{"compound": "Cd2HgSTe2", "space_group": "C2", "method": "PET-OMat-S (machine-learned potential)", "polycrystalline shear modulus in the Voigt-Reuss-Hill approximation [GPa]": 14.68, "VRH Young's modulus [GPa]": 38.42, "isotropic Poisson ratio (VRH)": 0.309, "polycrystalline P-wave velocity [km/s]": 2.804, "polycrystalline shear wave velocity [km/s]": 1.475, "θD^el [K]": 159.4}
{"compound": "Hg8S6SeTe", "space_group": "Pm", "method": "Stillinger-Weber (force field)", "polycrystalline shear modulus in the Voigt-Reuss-Hill approximation [GPa]": 21.85, "VRH Young's modulus [GPa]": 58.68, "highest Γ-point phonon frequency of the simulation cell [cm⁻¹]": 346.0, "mixing energy relative to Hg4S3Se and Hg4S3Te in the Pmn21 structure [meV/atom]": 1.532, "isotropic Poisson ratio (VRH)": 0.343, "polycrystalline P-wave velocity [km/s]": 3.408}
{"compound": "GeSb4Se7", "space_group": "P-3m1", "method": "rVV10", "polycrystalline shear modulus in the Voigt-Reuss-Hill approximation [GPa]": 25.28, "VRH Young's modulus [GPa]": 63.08, "stiffness matrix element C11 [GPa]": 89.62, "stiffness matrix element C12 [GPa]": 24.76, "stiffness matrix element C13 [GPa]": 26.45, "stiffness matrix element C33 [GPa]": 51.99}
{"compound": "W2CrFe", "space_group": "Fm-3m", "method": "MACE-MPA-0 (machine-learned potential)", "polycrystalline shear modulus in the Voigt-Reuss-Hill approximation [GPa]": 96.77, "VRH Young's modulus [GPa]": 261.0, "stiffness matrix element C11 [GPa]": 389.2, "stiffness matrix element C12 [GPa]": 236.8, "stiffness matrix element C44 [GPa]": 113.5, "isotropic Poisson ratio (VRH)": 0.349}
{"compound": "CsRbNa2Se2", "space_group": "P4mm", "method": "LDA", "polycrystalline shear modulus in the Voigt-Reuss-Hill approximation [GPa]": 10.91, "VRH Young's modulus [GPa]": 28.65, "stiffness matrix element C11 [GPa]": 45.82, "stiffness matrix element C12 [GPa]": 10.47, "stiffness matrix element C13 [GPa]": 20.34}
{"compound": "CsLiO4Se", "space_group": "F-43m", "method": "AM05", "polycrystalline shear modulus in the Voigt-Reuss-Hill approximation [GPa]": 13.59, "VRH Young's modulus [GPa]": 35.77, "stiffness matrix element C11 [GPa]": 42.78, "stiffness matrix element C12 [GPa]": 27.28, "stiffness matrix element C44 [GPa]": 19.79}
{"compound": "CsHF2", "space_group": "R-3m", "method": "PBEsol", "polycrystalline shear modulus in the Voigt-Reuss-Hill approximation [GPa]": 2.60, "VRH Young's modulus [GPa]": 7.43, "stiffness matrix element C11 [GPa]": 23.01, "stiffness matrix element C12 [GPa]": 13.44, "stiffness matrix element C13 [GPa]": 14.22}
{"compound": "La2PtAu", "space_group": "P4/mmm", "method": "PET-OMat-S (machine-learned potential)", "polycrystalline shear modulus in the Voigt-Reuss-Hill approximation [GPa]": 15.32, "VRH Young's modulus [GPa]": 42.95, "stiffness matrix element C11 [GPa]": 101.6, "stiffness matrix element C12 [GPa]": 57.10, "stiffness matrix element C13 [GPa]": 58.20, "stiffness matrix element C33 [GPa]": 102.7}
{"compound": "antifluorite Mg2Ge", "space_group": "Fm-3m", "method": "PBEsol", "polycrystalline shear modulus in the Voigt-Reuss-Hill approximation [GPa]": 43.63, "VRH Young's modulus [GPa]": 102.8, "stiffness matrix element C11 [GPa]": 113.6, "stiffness matrix element C12 [GPa]": 23.19, "stiffness matrix element C44 [GPa]": 42.61, "isotropic Poisson ratio (VRH)": 0.179, "observed": "shear modulus 46.8 GPa (Voigt average from measured stiffnesses), C11 117.9 GPa, C12 23 GPa, C44 46.5 GPa (sound velocities)"}
{"compound": "Cd2S5SeZn4", "space_group": "P1", "method": "PET-MAD-S 1.6 (machine-learned potential)", "polycrystalline shear modulus in the Voigt-Reuss-Hill approximation [GPa]": 25.97, "VRH Young's modulus [GPa]": 69.00, "highest Γ-point phonon frequency of the simulation cell [cm⁻¹]": 321.0, "mixing energy relative to CdZn2Se3 and CdZn2S3 in the Cc structure [meV/atom]": 3.481, "isotropic Poisson ratio (VRH)": 0.329, "polycrystalline P-wave velocity [km/s]": 4.703}
{"compound": "HgSe2Te2Zn3", "space_group": "Pm", "method": "Stillinger-Weber (force field)", "polycrystalline shear modulus in the Voigt-Reuss-Hill approximation [GPa]": 24.93, "VRH Young's modulus [GPa]": 65.96, "isotropic Poisson ratio (VRH)": 0.323, "polycrystalline P-wave velocity [km/s]": 3.903, "polycrystalline shear wave velocity [km/s]": 1.994, "θD^el [K]": 222.2}
{"compound": "Hg2MgTe8Zn5", "space_group": "P3m1", "method": "PET-OMAD-S+D3(BJ) (machine-learned potential)", "polycrystalline shear modulus in the Voigt-Reuss-Hill approximation [GPa]": 16.86, "VRH Young's modulus [GPa]": 45.38, "stiffness matrix element C11 [GPa]": 71.67, "stiffness matrix element C12 [GPa]": 39.48, "stiffness matrix element C13 [GPa]": 33.23, "stiffness matrix element C33 [GPa]": 85.77}
{"compound": "ScPd2Ga", "space_group": "P63/mmc", "method": "MACE-MPA-0 (machine-learned potential)", "polycrystalline shear modulus in the Voigt-Reuss-Hill approximation [GPa]": 35.96, "VRH Young's modulus [GPa]": 97.37, "stiffness matrix element C11 [GPa]": 169.5, "stiffness matrix element C12 [GPa]": 88.01, "stiffness matrix element C13 [GPa]": 80.29, "stiffness matrix element C33 [GPa]": 164.9}
{"compound": "CsTe4TlY2", "space_group": "P-6m2", "method": "MACE-MPA-0 (machine-learned potential)", "polycrystalline shear modulus in the Voigt-Reuss-Hill approximation [GPa]": 14.80, "VRH Young's modulus [GPa]": 37.63, "stiffness matrix element C11 [GPa]": 46.27, "stiffness matrix element C12 [GPa]": 17.54, "stiffness matrix element C13 [GPa]": 17.04, "stiffness matrix element C33 [GPa]": 51.46}
{"compound": "Pb3SSe2", "space_group": "P-3m1", "method": "PBEsol", "polycrystalline shear modulus in the Voigt-Reuss-Hill approximation [GPa]": 31.09, "VRH Young's modulus [GPa]": 78.67, "stiffness matrix element C11 [GPa]": 95.40, "stiffness matrix element C12 [GPa]": 28.58, "stiffness matrix element C13 [GPa]": 43.64}
{"compound": "As2Mg", "space_group": "I4122", "method": "SevenNet-0 (machine-learned potential)", "polycrystalline shear modulus in the Voigt-Reuss-Hill approximation [GPa]": 9.09, "VRH Young's modulus [GPa]": 24.78, "stiffness matrix element C11 [GPa]": 39.25, "stiffness matrix element C12 [GPa]": 25.95, "stiffness matrix element C13 [GPa]": 22.70, "stiffness matrix element C33 [GPa]": 50.38}